DFT results

With hybrid DFT (HSE06), we obtain for ErSc$_3$In$_2$N$_6$ (No. 156) an average DOS within approximately ±0.4 eV of the Fermi level of 0.162 states/eV per atom, a spin polarisation in the vicinity of the Fermi level of -98.73 % and a largest single-site spin moment (m$_{max}$) of 2.913 μB.
Calculations on zinc telluride (No. 164) with rev-vdW-DF2 yield a computed minimum direct band gap of 0.767 eV. When ZnTe (zinc blende, F-43m) is measured, the band gap is 2.25 eV.
With hybrid DFT (HSE06), we obtain for Mg3Au2Zn (P4/mmm) an average DOS within approximately ±0.2 eV of the Fermi level of 0.216 states/eV per atom.
Calculations on HfSSe (No. 156) (at 4 GPa) with optB88-vdW yield a volume of 21.7 A^3/atom.
Calculations on AlB$_4$N$_4$P (No. 160) with PET-MAD-S 1.6 (machine-learned potential) (remark: without LO-TO splitting) yield a top zone-centre optical mode of 1156 cm⁻¹.
With DFT-PBEsol, we obtain for Cs2KOBr (P4/mmm) (remark: without LO-TO splitting) a top zone-centre optical mode of 239 cm⁻¹.
Calculations on AgGa$_3$As$_2$S$_2$ (No. 115) with PET-MAD-S 1.6 (machine-learned potential) yield a lowest optical-branch frequency at the BZ center (negative for an imaginary mode) of 40.47 cm⁻¹.
Calculations on Sb2AsS2 (C2/m) (at 3 GPa) with DFT (LDA) yield an average DOS within approximately ±0.2 eV of the Fermi level of 0.047 states/eV per atom.
With GW (G0W0@HSE06), we obtain for rock-salt beryllium oxide a computed VBM–CBM gap of 11.46 eV. As measured, BeO (wurtzite, P63mc) has a band gap of 10.6 eV.
With DFT (r2SCAN), we obtain for Ag2CdGeS2Te2 (Fmm2) a volume of 27.4 A^3/atom.
With DFT-PBEsol, we obtain for MoW$_5$Ru$_2$C$_2$N$_2$ (No. 5) a formation energy from the elements of -0.05 eV per atom.
With DFT (r2SCAN), we obtain for PtSi$_4$C$_4$Sn (No. 156) (+1.5% biaxial strain in the (11-20) plane, other dimensions held) an average DOS within approximately ±0.2 eV of the Fermi level of 0.134 states/eV per atom, a strain energy E$_s$ of 7.927 meV/atom and a half-trace of the in-plane stress tensor (compression negative) of 6.516 GPa.
Calculations on MnFe$_2$ (No. 63) (+1.2% biaxial strain in the (100) plane) with PET-OMat-S (machine-learned potential) yield a strain energy E$_s$ of 3.396 meV/atom and a half-trace of the in-plane stress tensor (compression negative) of 3.907 GPa.
Calculations on TiBiS2 (P-6m2) (+5.4% shear strain between [11-20] and [0001]) with r2SCAN+SOC yield a magnetization M of 0.21 μ_B/atom.
Calculations on AuCuIn$_4$ (No. 123) with DFT-PBEsol yield an average DOS within approximately ±0.2 eV of the Fermi level of 0.337 states/eV per atom, a G$_{Hill}$ of 27.72 GPa, an aggregate Young's modulus Y (VRH) of 73.44 GPa, an elastic constant C$_{11}$ of 105.3 GPa, an elastic constant C$_{12}$ of 54.43 GPa and an elastic constant C$_{13}$ of 52.13 GPa.
With GFN1-xTB (tight binding), we obtain for laitakarite (Bi$_4$Se$_3$) (+3% biaxial strain in the (0001) plane, other dimensions held) (remark: without LO-TO splitting) a top zone-centre optical mode of 184 cm⁻¹.